First-principles data

compound, space group, system, functional, calculated Eg (direct) [eV], experimental value
strontium silicofluoride (SrSiF6), R-3, -, DFT-HSE06, 10.11, -
C6 Hf1 Si5, R3, +1.5% biaxial strain parallel to (0001), evGW@r2SCAN, 3.197, -
Al2 Ga1 P2 Sb1, I-4m2, under an applied pressure of 1 GPa, HSE12, 1.988, -
monoclinic HfO2, P21/c, +2% uniaxial strain along [001], GW (G0W0 from HSE06), 6.298, "unstrained HfO2 (monoclinic, P21/c): smallest direct gap = 5.61 eV (powder, 300 K, diffuse reflectance)"